DFT results

Compound & Symmetry & Case & Method & Remark & Result & experiment \\
\hline
Ag$_{2}$CoSb & Fm$\bar{3}$m, No. 225 & - & PBE & not the ground state & calculated density 9.112 g/cm^3; average nearest-neighbor distance ⟨d$_{NN}$⟩ 2.863 Å; cell parameter a 6.611 Å; mean distance between the antimony site and the 8 closest atoms 2.863 Å & - \\
SrSi2 & P4132 & - & PBEsol & - & heat of formation -0.41 eV atom⁻¹ & SrSi2 (I41/amd): formation enthalpy -120.9 kJ/mol (298 K, Knudsen effusion mass spectrometry and weight loss) \\
SrTiB4C4 & P4/m & - & PBEsol & - & DOS within ~0.2 eV of E$_{F}$ 0.133 states/eV per atom & - \\
realgar (arsenic monosulfide) & - & - & rev-vdW-DF2 & - & calculated band gap 1.31 eV & band gap 2.4 eV (α-realgar) \\
L12 lanthanum tristannide & - & - & PBEsol & - & isotropic shear modulus μ (Hill approximation) 27.42 GPa; VRH Young's modulus 70.34 GPa; elastic constant C$_{11}$ 78.17 GPa; elastic constant C$_{12}$ 41.84 GPa; elastic constant C$_{44}$ 36.13 GPa; Poisson's ratio (Voigt–Reuss–Hill average) 0.283 & Young's modulus 64 GPa (nanoindentation), C11 70.5 GPa (295 K, inelastic neutron scattering), C12 42 GPa (295 K, inelastic neutron scattering), C44 33.5 GPa (295 K, inelastic neutron scattering) \\
Ca$_{3}$SnI$_{8}$ & P3m1, No. 156 & - & rev-vdW-DF2 & - & electron effective mass m* 0.41 mₑ & - \\
GaNiO$_{3}$ & R$\bar{3}$, No. 148 & - & PBEsol & not the ground state & volume 9.3 Å³ per atom & - \\
K$_{3}$RbF$_{4}$ & Cmmm, No. 65 & - & PBE & - & volume 20.8 Å³ per atom & - \\
anatase HfO2 & I41/amd & - & PBE0@PBE & - & calculated band gap 6.97 eV & HfO2 (phase not stated): band gap 5.65 eV (300 K) \\
Ge$_{2}$Si & P3m1, No. 156 & +2% uniaxial strain along [11-20], other dimensions held & GFN1-xTB (tight binding) & - & total energy per atom referenced to zero strain 3.524 meV per atom; uniaxial tensile stress (negative in compression) 2.368 GPa & - \\
Co$_{2}$Cu & I4/mcm, No. 140 & - & PET-OMat-S (machine-learned potential) & - & lowest zone-centre optic mode frequency (negative when imaginary) -43.31 cm⁻¹ & - \\
Cd$_{6}$Se$_{5}$Te & R3, No. 146 & +3% uniaxial strain along [0001] & PBEsol & - & cell parameter a 7.469 Å; lattice constant c 21.98 Å; calculated density 5.613 g/cm^3; average nearest-neighbor distance ⟨d$_{NN}$⟩ 2.658 Å; smallest first-neighbour distance of tellurium 2.789 Å; largest Te–ligand distance in the first coordination shell 2.808 Å & - \\